DFT results

Within r²SCAN+D4, Mg$_5$Si$_3$Sr$_2$ (space group P4mm) is found to have a reflectance at 589 nm of 47.33 %, a refractive index at 589 nm of 3.933, an extinction coefficient at 589 nm of 2.352, a refractive index at 193 nm of 0.646 and an extinction coefficient at 193 nm of 1.858. Within MEAM (force field), CrNi$_3$ (space group P6$_3$/mmc) (remark: not the ground state) is found to have a bulk modulus of 187 GPa. C$_{12}$H$_6$S$_6$ (space group C2/c) was studied in r²SCAN+D3(BJ)-ATM+SOC, where its theoretical smallest direct gap equals 1.161 eV. Within rev-vdW-DF2, Pd2Co3In3 (space group P-62m) (remark: doubtful: it includes the strain energy of another functional's geometry) is found to have a formation energy of 0.07 eV per atom. B$_4$CrW$_3$ (space group Imm2) ([100] axis strained uniaxially by +1.5%) was studied in LAK, where its density of states within about 0.2 eV of the Fermi level equals 0.379 states/eV per atom. Within GGA-PBEsol, Cu5Ir (space group Cmmm) is found to have a density of states within about 0.2 eV of the Fermi level of 0.532 states/eV per atom. CrMoO$_6$ (space group P4/mmm) (external pressure of 2.5 GPa) was studied in r²SCAN, where its density of states within about 0.2 eV of the Fermi level equals 0.445 states/eV per atom. Within HSE, AgAu$_7$CuSn$_3$ (space group Imm2) is found to have a theoretical band gap of 0.00 eV. Within SevenNet-0+D3(BJ) (machine-learned potential), BrO$_6$RhSr (space group P312) is found to have an elastic constant C44 of 34.97 GPa, a Poisson's ratio (Hill average) of 0.320, a longitudinal speed of sound in a polycrystal of 5.061 km/s, a transverse speed of sound in a polycrystal of 2.606 km/s and an elastic Debye temperature of 360.0 K. Ru2CoAgAl6 (space group Amm2) was studied in r²SCAN, where its lattice constant a equals 4.390 Å, its lattice constant b equals 4.394 Å, its lattice constant c equals 14.24 Å, its density equals 6.415 g/cm³, its mean distance to the nearest neighbour equals 2.542 Å and its shortest distance from Ag to its first shell of neighbours equals 2.581 Å. Within MS2, Al$_4$As$_4$SZn (space group R3m) (-2.4% isotropic strain within the (0001) plane) is found to have a hole mass (harmonic mean over directions) of 0.366 m_e. Within SevenNet-0 (machine-learned potential), Cu₂CeLa₃O₈ (space group Amm2) (6 GPa) is found to have a volume of 13.6 Å³ per atom. GeNiO$_2$ (space group P1) (external pressure of 6 GPa) was studied in GGA-PBEsol, where its longest distance from O to its first shell of neighbours equals 2.168 Å and its change in volume equals -11.03 %. Within r²SCAN, KS$_3$ (space group C2) is found to have a hole mass (harmonic mean over directions) of 1.549 m_e. Hf$_3$S$_5$Se$_5$Ti$_2$ (space group Cm) was studied in vdW-DF-cx (remark: doubtful: the gap is so narrow that the bands may be crossed or inverted), where its theoretical smallest direct gap equals 0.064 eV. Within PET-MAD-S 1.6 (machine-learned potential), AgNaSc$_2$Te$_4$ (space group Ima2) is found to have a volume of 27.8 Å³ per atom. IKNiO$_6$ (space group P312) was studied in LDA+U, where its bulk modulus equals 69 GPa. TiSe2 (space group P42/mnm) was studied in MACE-MPA-0 (machine-learned potential), where its formation energy equals -0.97 eV per atom. Within HSE, Hg$_2$LiTe$_4$Tl (space group I$\bar{4}$2m) is found to have a volume of 34.7 Å³ per atom. Within r²SCAN, Ge$_2$PbSi (space group Amm2) ([100] axis strained uniaxially by +0.8%) is found to have a volume of 26.2 Å³ per atom. Ni$_2$PdPt (space group R$\bar{3}$m) (magnetic ordering: ferromagnetic) was studied in GGA-PBEsol, where its volume equals 12.9 Å³ per atom. BaCaOSb$_2$Sr$_2$ (space group I4mm) was studied in r²SCAN, where its volume equals 31.4 Å³ per atom. NbSi$_2$ (space group Cmcm) was studied in PET-MAD-S 1.6 (machine-learned potential), where its bulk modulus equals 157 GPa. In the lab, NbSi2 (P6222) shows a bulk modulus of 191.5 GPa (single crystal, resonant ultrasound spectroscopy). Hg6S2SeTe3 (space group C2/m) was studied in r²SCAN, where its density of states within about 0.4 eV of the Fermi level equals 0.460 states/eV per atom.